First-principles data

GGA-PBEsol predicts that 4H hexagonal Ag (uniaxial strain ε = +2.4% along [11-20]) (remark: without LO-TO splitting) has a highest zone-center phonon frequency of 180 cm-1. GGA-PBEsol gives NiWF6 in #148 (remark: without LO-TO splitting) a highest zone-center phonon frequency of 571 cm-1. GGA-PBEsol gives Ta3TiC2Sn2 in #156 (remark: without LO-TO splitting) a highest zone-center phonon frequency of 680 cm-1. GGA-PBEsol gives cubic BN (uniaxial strain ε = -1.5% along [111]) (remark: without LO-TO splitting) a highest zone-center phonon frequency of 1092 cm-1. In the lab, unstrained BN (zinc blende (cubic), F-43m) shows a highest zone-centre phonon of 1056 cm⁻¹ (Raman scattering). GGA-PBEsol gives wurtzite MgSe in #186 (remark: without LO-TO splitting) a highest zone-center phonon frequency of 288 cm-1. GGA-PBEsol predicts that V2Ni2PtPd in Pmm2 (-0.5% biaxial strain in the (100) plane) (remark: without LO-TO splitting) has a highest zone-center phonon frequency of 279 cm-1. PET-OMat-S (machine-learned potential) gives Ge2BiGaTe5 in Cm (on the lattice of Ge2BiSbTe5) (remark: without LO-TO splitting) a highest zone-center phonon frequency of 192 cm-1. optPBE-vdW gives ordered InTeBr0.5I0.5 in #8 (remark: without LO-TO splitting) a highest zone-center phonon frequency of 213 cm-1. SG4 predicts that Ag2HgGeTe4 in #82 ((001)-plane biaxial strain: -1.5%) (remark: without LO-TO splitting) has a highest zone-center phonon frequency of 212 cm-1. GGA-PBEsol gives CaMgAu2Ga in I-4m2 (remark: without LO-TO splitting) a highest zone-center phonon frequency of 263 cm-1. r2SCAN meta-GGA gives high-pressure clinoenstatite (MgSiO3) ((001)-plane biaxial strain: -1.5%) (remark: without LO-TO splitting) a highest zone-center phonon frequency of 1087 cm-1. Experiment gives unstrained MgSiO3 (R-3) a highest zone-centre phonon of 802 cm⁻¹ (powder, 293 K, Raman spectroscopy). r2SCAN meta-GGA predicts that CsLiGeF6 in P312 (+3% biaxial strain in the (0001) plane) (remark: without LO-TO splitting) has a highest zone-center phonon frequency of 605 cm-1. GGA-PBEsol predicts that Zr2CSb in #194 (remark: without LO-TO splitting) has a highest zone-center phonon frequency of 556 cm-1. GGA-PBEsol gives Rb2Cu2OSe in Amm2 (remark: without LO-TO splitting) a highest zone-center phonon frequency of 602 cm-1. GGA-PBEsol predicts that Ti3Ru in #223 (remark: without LO-TO splitting) has a highest zone-center phonon frequency of 332 cm-1. GGA-PBEsol gives Sr3InPO3 in #194 (remark: without LO-TO splitting) a highest zone-center phonon frequency of 739 cm-1.